Computed values

| Formula | Symmetry | Method | Remark | Mean atomic volume [Å³/atom] | lab value |
|---|---|---|---|---|---|
| V2ZnN | R-3m | optB88-vdW | - | 11.7 | - |
| ZrCu2Ga | Fm-3m | HISS+SOC | - | 14.8 | - |
| RbK₂I₃ | P3̄m1, trigonal | DFT-PBEsol | - | 44.8 | - |
| TiSiC2 | P3m1 | DFT (LDA) | - | 11.3 | - |
| InGa₄AsBi₄ | R3m, rhombohedral | hybrid DFT (HSE06) | - | 31.4 | - |
| Cd2SeO | P-4m2 | vdW-DF-cx | - | 21.1 | - |
| Sr₂PdLiN | P4/mmm, tetragonal | DFT (LDA) | - | 19.9 | - |
| TiSe2 | P42/mnm | CHGNet 0.3.0 (machine-learned potential) | - | 23.1 | TiSe2 (P-3m1): volume = 21.80 Å³/atom (diffraction) |
| HfSn₂O₆ | P3̄1m, trigonal | hybrid DFT (HSE06) | - | 12.1 | - |
| CaReBr5Cl | P1 | rVV10 | not the ground state | 30.3 | - |
| CsNaTa₂O₆ | Fm3̄m, cubic | DFT-PBEsol | - | 13.1 | - |
| TaNbC | P-1 | DFT-PBEsol | - | 13.7 | - |